Calculated properties

GGA-PBE gives InAgTe2 in R3m, #160 a density of states within about 0.2 eV of the Fermi energy of 0.473 states/eV per atom and an average band velocity magnitude at E_F of 6.143 10⁵ m/s.
PET-OMat-S (machine-learned potential) gives Nb2HfCN2 in P3m1, #156 (remark: without LO-TO splitting) a highest optical phonon frequency at Γ of 597 1/cm.
SevenNet-0 (machine-learned potential) gives AgCu3Mg2 in R-3m, #166 an E_f of -0.12 eV/atom.
r²SCAN predicts that VFeAgO4 in Imma, #74 has a largest atomic spin magnetic moment of 3.650 Bohr magnetons.
PET-OMat-S (machine-learned potential) gives ReW2S6O3 in Cmmm, #65 a frequency of the lowest Γ-point optical mode (negative values denote imaginary frequencies) of -177.0 1/cm.
r²SCAN predicts that TlSe in P63/mmc (+0.5% biaxial strain in the (0001) plane) has a lattice strain Δd/d_0 of the (0001) planes of -0.379 %.
r²SCAN predicts that ZnMgSi4O10 in Amm2, #38 has a frequency of the lowest Γ-point optical mode (negative values denote imaginary frequencies) of 125.0 1/cm.
GGA-PBEsol predicts that CuCs3O in P63/mmc, #194 (+1% axial strain in the [1-100] direction) (remark: doubtful) has a stress along the uniaxial loading direction (positive for tension) of 0.188 GPa.
GGA-PBE gives a sheet of Zr3Se5S (on the lattice of Sn3Se5S) a mean nearest-neighbour distance of 2.652 Å, a thickness between the outermost atoms of 3.131 Å and an avg. NN distance at the Zr site (6 neighbors) of 2.693 Å.
PET-OMat-S (machine-learned potential) predicts that TiSiO4 in P-6m2 (+1% uniaxial strain along [11-20], other dimensions held) has a strain energy of 0.985 meV/atom and a stress along the uniaxial loading direction (positive for tension) of 1.501 GPa.
PBE+U gives Ga9Fe2Eu in P6/mmm, #191 a V/N of 17.8 Å^3/atom.
SevenNet-l3i5 (machine-learned potential) gives ThPd2Si2 in I4/mmm a V/N of 18.1 Å^3/atom.
GGA-PBE gives In2AlScN4 in P2/m, #10 (under biaxial strain of +1% in the (001) plane) a V/N of 11.7 Å^3/atom.
GGA-PBE predicts that Cd2Ba3As4 in C2/m, #12 has a computed energy gap of 0.00 eV.
GGA-PBE gives Ti2PbBaO6 in Imm2, #44 (under biaxial strain of -0.5% in the (001) plane) a largest Ti–ligand distance in the first coordination shell of 2.005 Å and a lattice strain Δd/d_0 of the (001) planes of 0.307 %.
MACE-MPA-0+D3(BJ) (machine-learned potential) gives In4TeSe2S in P3m1, #156 a C44 of 7.37 GPa and a Poisson's ratio ν_H in the Hill approximation of 0.293.
GGA-PBEsol gives Zn2MgO3 in P3m1, #156 a V/N of 11.9 Å^3/atom.
GGA-PBEsol gives Mg2SSe in P-4m2 (+1.6% uniaxial strain along [001], other dimensions held) a mean nearest-neighbour distance of 2.500 Å, a d_min(Se–first shell) of 2.566 Å and a largest Se–ligand distance in the first coordination shell of 2.566 Å.
GGA-PBE gives a free-standing 2D crystal of ScSbSe2Te (in-plane strain: +2%, biaxial) (remark: doubtful) an electron affinity (EA) of 4.12 eV.
HSE03 predicts that GeSi3 in R3m (+2% biaxial strain in the (0001) plane) has a computed energy gap of 0.83 eV.
revPBE predicts that NiTi4P in P4/mcc, #124 (under biaxial strain of -1.5% in the (100) plane) has a density of states within about 0.4 eV of the Fermi energy of 1.001 states/eV per atom.
GGA-PBE gives Al8Cu4Y in I4/mmm, #139 (+1.5% axial strain in the [110] direction) an average lateral strain of -0.319 %.
GGA-PBE gives Zn3CdSe4 in P-43m, #215 (using the CdZn3S4 cell parameters) a computed energy gap of 1.61 eV. Experiment gives Zn3CdSe4 (alloy, F-43m) a band gap of 2.46 eV (film, 15 K, photoluminescence).
PBE+D3(BJ) predicts that W3NbS8 in Pmm2, #25 (under biaxial strain of -1% in the (010) plane) (remark: doubtful) has a density of states within about 0.4 eV of the Fermi energy of 0.234 states/eV per atom.
B3LYP predicts that SnZnN2 in P3m1, #156 (remark: doubtful: the k-mesh, or the interpolation on it, may be too coarse) has a computed energy gap of 0.46 eV.
MACE-MPA-0+D3(BJ) (machine-learned potential) predicts that Bi3Sb5 in R3m, #160 (under biaxial strain of +0.75% in the (0001) plane) has a strain energy of 0.529 meV/atom and a mean biaxial stress (tension positive) of 0.353 GPa.
optB88-vdW predicts that Pt2AlCuF12 in P-1, #2 has a computed energy gap of 0.68 eV.
PET-OMAD-S (machine-learned potential) predicts that Mo2TaB6 in P6/mmm, #191 has a frequency of the lowest Γ-point optical mode (negative values denote imaginary frequencies) of 89.54 1/cm.
PET-MAD-S 1.6 (machine-learned potential) gives MgO in R-3m, #166 (under biaxial strain of +1% in the (0001) plane) a strain energy of 2.361 meV/atom and a mean biaxial stress (tension positive) of 3.950 GPa.
r²SCAN+D3(BJ) predicts that a free-standing 2D crystal of Sn3BaO4 (using the PbSn3O4 cell parameters) has a computed energy gap of 2.09 eV.
GFN1-xTB (tight binding) predicts that SiGe in P3m1 has a frequency of the lowest Γ-point optical mode (negative values denote imaginary frequencies) of 57.04 1/cm.
PBE+D3(BJ) predicts that InBAsSb in R3m has an E_f of 0.26 eV/atom.